Computed values

## Mn1 O4 P1 [Cmcm, #63]
GGA-PBEsol results
remark: doubtful: it includes the strain energy of another functional's geometry
ΔH$_{f}$: -2.0 eV atom⁻¹

## Ca1 Fe2 O4 [P$\bar{1}$, #2]
GGA-PBE results
remark: not the ground state
cell volume per atom: 12 Å³ per atom

## Al4 Pt1 [I4/m, #87]
EAM (force field) results
lowest optical-branch frequency at the BZ center (negative for an imaginary mode): 135.4 cm-1

## Mn1 Nd2 O4 [Fmmm, #69]
MACE-MPA-0 (machine-learned potential) results
remark: doubtful: it relaxed to a cell whose proportions differ from the given one's by over 8%
maximum zone-centre vibrational frequency of the computational cell: 661.4 cm-1

## Sr3SnTi2O9 [P4/mmm]
MACE-MPA-0 (machine-learned potential) results
cell volume per atom: 13 Å³ per atom

## S [P3121]
GW (G0W0@PBE) results
calculated energy band gap: 2.9 eV
observed: S (Fddd): band gap 2.65 eV (298 K)

## Ge1 Si3 W2 [I4$_{1}$md, #109], +2% uniaxial deformation along [001], cell otherwise fixed
r2SCAN+rVV10 results
N(E) within ~0.4 eV of E$_{F}$: 0.142 states/eV per atom

## Ge1 Ir1 Ru1 Si1 [P4mm, #99]
MACE-MPA-0 (machine-learned potential) results
remark: without LO-TO splitting
highest phonon wavenumber at q = 0 (without LO–TO splitting): 351 cm-1

## Lu2 Nb1 O8 Ta1 [C2, #5]
GGA-PBE results
cell volume per atom: 12 Å³ per atom

## NbRh [Pmma], +2% uniaxial strain along [010]
r²SCAN results
cell parameter a: 4.532 angstrom
b: 2.868 angstrom
lattice constant c: 4.876 angstrom
density ρ: 10.26 g/cm3
mean nearest-neighbor separation: 2.736 angstrom
shortest Nb–neighbor distance in the first coordination shell: 2.736 angstrom
observed: NbRh (Pmma): a = 4.51, b = 2.813, c = 4.808 Å (diffraction, on the paper's own axes)

## rock-salt ZrN
r²SCAN results
cell volume per atom: 12 Å³ per atom
observed: volume 11.99 Å³/atom (diffraction)

## Sc3AlN4 [Pm], on the lattice of In3AlN4
optB86b-vdW results
remark: doubtful
m$_{e}$*: 1.35 m_0

## hexagonal La$_{2}$O$_{3}$
GGA-PBE results
remark: doubtful
m$_{e}$*: 1.49 m_0

## NbWS4, sheet, -1% uniaxial strain in its plane, at right angles to a shortest lattice vector
GFN1-xTB (tight binding) results
N(E) within ~0.2 eV of E$_{F}$: 0.766 states/eV per atom
E$_{strain}$: 0.519 meV per atom
σ$_{2D}$ (uniaxial, tensile positive): -0.726 N/m

## Pt1 Si4 Ti3 [Amm2, #38]
GGA-PBEsol results
N(E) within ~0.2 eV of E$_{F}$: 0.623 states/eV per atom

## Al1 Bi1 O3 [P4mm, #99]
WC results
E − E(Pm$\bar{3}$m): -38.42 meV per atom

## Mn1 O2 Zn1 [P3m1, #156], AFM, alternating (10$\bar{1}$0) planes
GGA-PBEsol results
cell volume per atom: 12 Å³ per atom

## willemite-II Si$_{3}$N$_{4}$, P = 15 GPa
GGA-PBEsol results
m$_{e}$*: 0.58 m_0
observed: Si3N4 (amorphous): electron mass 0.5 m_e (film, approximate value)

## RbH [Fm-3m], on the lattice of KH
GGA-PBE results
compression modulus: 22 GPa
observed: unstrained RbH (6-coordinated): bulk modulus 10 GPa

## I1 Sb1 Si1 [P3m1, #156]
LDA results
remark: doubtful: it includes the strain energy of another functional's geometry
ΔH$_{f}$: -0.1 eV atom⁻¹

## WMoN2 [Pmm2]
PET-OMAD-S (machine-learned potential) results
ΔH$_{f}$: -0.4 eV atom⁻¹

## Pb1 S2 Sn1, 2D form, -0.75% in-plane biaxial strain
HSE06@PBE results
remark: doubtful
conduction band minimum below the vacuum level: 3.1 eV

## Co1 Ni1 Si4 [C2/m, #12]
GGA-PBEsol results
cell volume per atom: 13 Å³ per atom

## In1 Sc1 Se3 [R$\bar{3}$c, #167]
PW91 results
remark: doubtful: it includes the strain energy of another functional's geometry
ΔH$_{f}$: -1.0 eV atom⁻¹